DFT results

Q: What does PBE+D3(BJ) give for WMoS2Se2 (P-6m2)?
A: The V/N is 18.5 Å3/atom.

Q: What does PBE give for Cd3HgZn2S6 (cadmium mercury zinc sulfide) (Cm) (+1.2% uniaxial deformation along [100])?
A: The electron effective mass is 0.11 m_0.

Q: What does PBE give for Ir2Pd intermetallic (I4/mmm) (-3% uniaxial deformation along [001])?
A: The V/N is 14.6 Å3/atom.

Task: estimate the PET-OMat-S (machine-learned potential) result for chalcopyrite CdSnAs2.
Answer: V/N 29.6 Å3/atom

Task: estimate the PBEsol result for Mg2Zn3S4Se (R3m).
Answer: V/N 21.2 Å3/atom

Task: estimate the mBJ result for MgSiN2 (P3m1) (+1% biaxial strain parallel to (0001)).
Answer: theoretical energy gap 2.20 eV
Experimentally, unstrained MgSiN2 (wurtzite-type superstructure, orthorhombic, Pna21) has a band gap of 5.6 eV (powder, X-ray absorption and emission spectroscopy).

Task: estimate the HSE06@PBE result for wurtzite ZnTe (P63mc).
Answer: theoretical energy gap 2.22 eV
When ZnTe (P63mc) is measured, the band gap is 2.3 eV (nanostructure, micro-photoluminescence of single nanowires at room temperature).

Task: estimate the PBEsol result for orthorhombic ZnSiN2 (Pna21) (-2% uniaxial deformation along [010]).
Answer: V/N 10.2 Å3/atom

Task: estimate the PBE result for ScCu2InO4 (scandium copper indium oxide) (P-3m1) (+2% strain along [1-100], no Poisson relaxation).
Answer: average distance from each atom to its closest neighbor 1.934 Å, shortest Sc nearest-neighbour distance 2.160 Å and maximum first-shell bond length around scandium 2.182 Å

Task: estimate the LDA result for Zr4AgCu intermetallic (C2/m) (+0.75% biaxial strain parallel to (010)).
Answer: average DOS within approximately ±0.2 eV of the Fermi level 0.702 states/eV per atom

Q: What does PBEsol give for Cd2ZnN2 (cadmium zinc nitride) (I4/mmm)?
A: The lattice parameter along the a axis is 3.377 Å, the lattice constant c is 12.69 Å, the ρ_calc is 7.303 g cm⁻³, the average distance from each atom to its closest neighbor is 2.064 Å, the shortest Zn nearest-neighbour distance is 1.839 Å and the maximum first-shell bond length around zinc is 1.839 Å.

Q: What does PBE give for Al2NP (R3m) (-1.5% biaxial strain parallel to (0001))?
A: The V/N is 14.9 Å3/atom.

Task: estimate the SevenNet-l3i5 (machine-learned potential) result for W7CrN8 (P3m1).
Answer: single-crystal elastic constant C44 110.5 GPa, Poisson's ratio (Voigt–Reuss–Hill average) 0.255, longitudinal sound velocity vl (polycrystalline) 5.043 km s⁻¹, polycrystalline shear wave velocity 2.891 km s⁻¹ and Debye temperature ΘD from the average sound velocity 443.1 K

Q: What does SevenNet-0 (machine-learned potential) give for In2GaAlS6 (indium gallium aluminum sulfide) (P-6m2) (remark: without LO-TO splitting)?
A: The highest optical phonon frequency at Γ is 384 cm-1.

Q: What does PBEsol give for NaZnAs (sodium zinc arsenide) (P4/nmm)?
A: The ΔHf is -0.40 eV per atom.

Task: estimate the PBEsol result for ceria (CeO2) (Fm-3m) (+1.5% biaxial strain parallel to (111)).
Answer: lowest optical phonon frequency at Γ (imaginary shown as negative) 263.4 cm-1, ⟨ε∞⟩ 7.848, long-wavelength index of refraction (isotropic average) 2.801 and signed birefringence (nε − nω) 0.068
When unstrained CeO2 (cubic, Fm-3m) is measured, the refractive index is 2.2 (at 5000 nm). When unstrained CeO2 (fluorite, Fm-3m) is measured, the electronic permittivity is 5.31.

Q: What does PBEsol give for GeSc2SeTe3 (Imm2) (+3% strain along [001], no Poisson relaxation)?
A: The average distance from each atom to its closest neighbor is 2.787 Å, the shortest Se nearest-neighbour distance is 2.682 Å and the maximum first-shell bond length around selenium is 2.862 Å.

Q: What does r2SCAN give for a two-dimensional crystal of SnSeTe?
A: The electron affinity is 5.24 eV.

Q: What does SevenNet-l3i5 (machine-learned potential) give for NaCuTaNbO6 (R3)?
A: The single-crystal elastic constant C44 is 46.70 GPa, the Poisson's ratio (Voigt–Reuss–Hill average) is 0.352, the longitudinal sound velocity vl (polycrystalline) is 5.851 km s⁻¹, the polycrystalline shear wave velocity is 2.796 km s⁻¹ and the Debye temperature ΘD from the average sound velocity is 411.3 K.

Q: What does PBEsol give for antifluorite Mg2Pb (lattice parameters set to Mg2Sn values)?
A: The G_Hill is 26.87 GPa, the Young's modulus E in the Hill approximation is 67.69 GPa, the single-crystal elastic constant C11 is 77.42 GPa, the single-crystal elastic constant C12 is 31.61 GPa, the single-crystal elastic constant C44 is 29.90 GPa and the Poisson's ratio (Voigt–Reuss–Hill average) is 0.259.
When unstrained Mg2Pb (Fm-3m) is measured, the shear modulus is 28.3 GPa, the Young's modulus is 68.2 GPa, the C11 is 71.7 GPa, the C12 is 22.1 GPa, the C44 is 30.9 GPa and the Poisson's ratio is 0.21.

Q: What does PBE+U give for HfSnO4 (hafnium tin oxide) (Pmc21) (lattice parameters set to HfTiO4 values) (remark: doubtful)?
A: The hole effective mass (harmonic mean over directions) is 5.518 m_0.

Task: estimate the PBE result for InGaO3 (indium gallium oxide) (R3c).
Answer: theoretical energy gap 1.76 eV
Measurements on InGaO3 (β-Ga2O3 type, C2/m) find a band gap of 3.3 eV (approximate).

Q: What does PBEsol give for BaGa2As2 (barium gallium arsenide) (P21/c) (-3% biaxial strain parallel to (010))?
A: The theoretical energy gap is 1.01 eV.

Q: What does PET-MAD-S 1.6 (machine-learned potential) give for ordered In0.75Ga0.25P (Cmmm)?
A: The lowest optical phonon frequency at Γ (imaginary shown as negative) is -49.75 cm-1.

Task: estimate the PBEsol result for ordered Ga0.25In0.75Sb (Amm2).
Answer: V/N 33.1 Å3/atom

Task: estimate the PBEsol result for CdMgSSe (Pmm2).
Answer: V/N 25.3 Å3/atom

Q: What does PET-OMAD-S (machine-learned potential) give for Co3NiSi8 (cobalt nickel silicide) (C2/m) (-1% uniaxial deformation along [010])?
A: The V/N is 12.5 Å3/atom.

Task: estimate the SevenNet-0 (machine-learned potential) result for TiTaO4 (I-4m2).
Answer: V/N 12.6 Å3/atom

Task: estimate the PBEsol result for ilmenite CdSnO3 (R-3) (+2.4% uniaxial strain along [0001]) (remark: doubtful).
Answer: hole effective mass (harmonic mean over directions) 2.378 m_0

Task: estimate the PBE result for TiCrTe2 (titanium chromium telluride) (P-3m1).
Answer: ρ_calc 6.515 g cm⁻³, average distance from each atom to its closest neighbor 2.825 Å, lattice parameter along the a axis 4.026 Å, lattice constant c 6.446 Å and average Te-site bond length (6 nearest neighbors) 2.829 Å

Task: estimate the PET-OMAD-S (machine-learned potential) result for NbMoN2 (niobium molybdenum nitride) (P-3m1).
Answer: single-crystal elastic constant C44 254.1 GPa

Task: estimate the r²SCAN+D4 result for a two-dimensional crystal of Sb2AsPSe8.
Answer: electron affinity 4.71 eV